{"formula": "Ge₂SbAlTe₅", "sg": "P3m1", "xc": "rev-vdW-DF2", "lattice constant a [angstrom]": 4.184, "c-axis length [angstrom]": 16.89}
{"formula": "MgYAg", "sg": "P6̄2m", "xc": "r2SCAN meta-GGA", "lattice constant a [angstrom]": 7.707, "c-axis length [angstrom]": 4.106, "mass per unit volume [g/cc]": 5.215, "average nearest-neighbor distance [angstrom]": 2.933, "closest atom–atom distance [angstrom]": 2.789, "experiment": "a = 7.661, c = 4.138 Å"}
{"formula": "cubic perovskite strontium metasilicate", "xc": "r2SCAN meta-GGA", "lattice constant a [angstrom]": 3.662}
{"formula": "Ir₃Pt", "sg": "Pmmn", "xc": "GGA-PBEsol", "lattice constant a [angstrom]": 2.725, "b-axis length [angstrom]": 3.846, "c-axis length [angstrom]": 10.89, "mass per unit volume [g/cc]": 22.45, "average nearest-neighbor distance [angstrom]": 2.687, "closest atom–atom distance [angstrom]": 2.666}
{"formula": "AuCu3-type YIn₃", "sg": "Pm3̄m", "xc": "GGA-PBEsol", "lattice constant a [angstrom]": 4.553, "mass per unit volume [g/cc]": 7.623, "average nearest-neighbor distance [angstrom]": 3.220, "closest atom–atom distance [angstrom]": 3.220, "experiment": "a = 4.6 Å (diffraction)"}
{"formula": "ordered Si₀.₅Ge₂.₅N₄", "sg": "Pm", "case": "N-site C (site 1 of 8), 1-in-16 replacement", "xc": "r2SCAN meta-GGA", "lattice constant a [angstrom]": 8.024, "b-axis length [angstrom]": 3.047, "c-axis length [angstrom]": 8.034, "average distance from the impurity site to the 3 nearest atoms [angstrom]": 1.877, "atomic volume change ΔΩ/Ω_0 [%]": 1.329}
{"formula": "Mn₃Ir", "case": "(0001)-oriented slab, ≈8-Å-thick layer", "xc": "GGA-PBEsol", "lattice constant a [angstrom]": 5.115, "average nearest-neighbor distance [angstrom]": 2.354, "distance between the outermost atomic planes [angstrom]": 5.981}
{"formula": "ordered PtSSe₀.₅Te₀.₅", "sg": "P3m1", "xc": "rev-vdW-DF2", "lattice constant a [angstrom]": 3.772, "c-axis length [angstrom]": 9.735}
{"formula": "HfAl3", "sg": "Fmmm", "xc": "r2SCAN meta-GGA", "lattice constant a [angstrom]": 5.620, "b-axis length [angstrom]": 5.621, "mass per unit volume [g/cc]": 6.401, "average nearest-neighbor distance [angstrom]": 2.811, "mean Hf–neighbor distance (12 nearest neighbors) [angstrom]": 2.880, "experiment": "HfAl3 (I4/mmm): density = 6.31 g/cm³ (X-ray)"}
{"formula": "NaHF2", "sg": "R-3m", "case": "Ca substituting for Na, 1 in 8", "xc": "GGA-PBEsol", "lattice constant a [angstrom]": 3.590, "c-axis length [angstrom]": 13.69, "average distance from the impurity site to the 6 nearest atoms [angstrom]": 2.269, "atomic volume change ΔΩ/Ω_0 [%]": 5.314}
{"formula": "KAg₃Se₂", "sg": "C2/m", "xc": "GGA-PBE", "lattice constant a [angstrom]": 16.70, "b-axis length [angstrom]": 4.423, "c-axis length [angstrom]": 8.948, "mass per unit volume [g/cc]": 5.788, "average nearest-neighbor distance [angstrom]": 2.770, "conventional-cell β [deg]": 115.3, "experiment": "a = 16.61, b = 4.384, c = 8.759 Å (crystal structure determination, on the paper's own axes)"}
{"formula": "Nb2CN", "sg": "Imm2", "xc": "GGA-PBE", "lattice constant a [angstrom]": 3.007, "b-axis length [angstrom]": 5.735, "c-axis length [angstrom]": 5.209, "mass per unit volume [g/cc]": 7.831, "average nearest-neighbor distance [angstrom]": 2.233, "closest atom–atom distance [angstrom]": 2.230}
{"formula": "wurtzite indium(III) nitride", "xc": "GGA-PBEsol", "lattice constant a [angstrom]": 3.532, "c-axis length [angstrom]": 5.707, "mass per unit volume [g/cc]": 6.941, "average nearest-neighbor distance [angstrom]": 2.153, "closest atom–atom distance [angstrom]": 2.153, "experiment": "a = 3.54, c = 5.74 Å (wurtzite), density = 6.88 g/cm³"}
{"formula": "LuYO₃", "sg": "P3m1", "case": "Lu-site Zr, +1% biaxial strain in the (0001) plane, 1/6 doping", "xc": "GGA-PBEsol", "lattice constant a [angstrom]": 3.619, "c-axis length [angstrom]": 5.619, "average distance from the impurity site to the 4 nearest atoms [angstrom]": 2.127, "atomic volume change ΔΩ/Ω_0 [%]": -0.598}
{"formula": "ordered Ga₀.₂Al₀.₈P₀.₄Sb₀.₆", "sg": "Cm", "xc": "GGA-PBEsol", "lattice constant a [angstrom]": 7.192, "b-axis length [angstrom]": 4.154, "c-axis length [angstrom]": 17.17}
{"formula": "Cd₅ZnO₆", "sg": "P3̄m1", "xc": "GGA-PBEsol", "lattice constant a [angstrom]": 3.268, "c-axis length [angstrom]": 16.13}
{"formula": "InAlNSb", "sg": "R3m", "xc": "GGA-PBE", "lattice constant a [angstrom]": 3.944, "c-axis length [angstrom]": 19.84, "mass per unit volume [g/cc]": 5.173, "average nearest-neighbor distance [angstrom]": 2.175, "closest atom–atom distance [angstrom]": 1.868}
{"formula": "ordered In₀.₇₅Ga₀.₂₅Se₀.₅S₀.₅", "sg": "P3m1", "case": "Ga-site Zn, -3% biaxial strain in the (0001) plane, 1/4 doping", "xc": "PBE+D3(BJ)", "lattice constant a [angstrom]": 3.770, "c-axis length [angstrom]": 16.31, "average distance from the impurity site to the 4 nearest atoms [angstrom]": 2.477, "atomic volume change ΔΩ/Ω_0 [%]": -1.739}
{"formula": "Ta₃W₃N₄", "sg": "P4mm", "case": "N-site O (site 4 of 4), 12.5% O doping", "xc": "r2SCAN meta-GGA", "lattice constant a [angstrom]": 3.034, "c-axis length [angstrom]": 12.73, "average distance from the impurity site to the 6 nearest atoms [angstrom]": 2.230, "atomic volume change ΔΩ/Ω_0 [%]": 0.201}
{"formula": "Sn₃S₅Se", "sg": "P3m1", "case": "Se-site Bi, 1-in-4 replacement", "xc": "PBE+D3(BJ)", "lattice constant a [angstrom]": 3.685, "c-axis length [angstrom]": 17.90, "average distance from the impurity site to the 3 nearest atoms [angstrom]": 3.044, "atomic volume change ΔΩ/Ω_0 [%]": 0.953}
{"formula": "ordered CdS₀.₅Te₀.₅", "sg": "P3m1", "xc": "GGA-PBEsol", "lattice constant a [angstrom]": 4.355, "c-axis length [angstrom]": 7.160, "mass per unit volume [g/cc]": 5.430, "average nearest-neighbor distance [angstrom]": 2.601, "mean S–neighbor distance (4 nearest neighbors) [angstrom]": 2.582}
{"formula": "WC", "sg": "Cmcm", "xc": "GGA-PBEsol", "lattice constant a [angstrom]": 3.023, "b-axis length [angstrom]": 9.784, "c-axis length [angstrom]": 2.968, "mass per unit volume [g/cc]": 14.81, "average nearest-neighbor distance [angstrom]": 2.125, "closest atom–atom distance [angstrom]": 2.125, "experiment": "WC (simple hexagonal, P-6m2): density = 15.7 g/cm³"}
{"formula": "Cu₃TeS₃Cl", "sg": "Cm", "case": "Cl-site O, +0.5% biaxial strain in the (112̄0) plane, 1/4 doping", "xc": "GGA-PBE", "lattice constant a [angstrom]": 8.150, "b-axis length [angstrom]": 7.297, "c-axis length [angstrom]": 5.531, "average distance from the impurity site to the 3 nearest atoms [angstrom]": 1.915, "atomic volume change ΔΩ/Ω_0 [%]": -1.542}
{"formula": "SmMn₂Si₂", "sg": "I4/mmm", "case": "Si-site Ge, 1-in-10 replacement", "xc": "GGA-PBEsol", "lattice constant a [angstrom]": 3.886, "c-axis length [angstrom]": 10.44, "average distance from the impurity site to the 5 nearest atoms [angstrom]": 2.439, "atomic volume change ΔΩ/Ω_0 [%]": 0.771}